Fe2MnAl (Fm-3m): calculated and measured properties

Net moment: calculated: DFT-r2SCAN 1.91 μB/atom | experiment: 0.33 μB (saturation moment per atom, spontaneous magnetisation); 0.395 μB (saturation moment per atom, L2_1)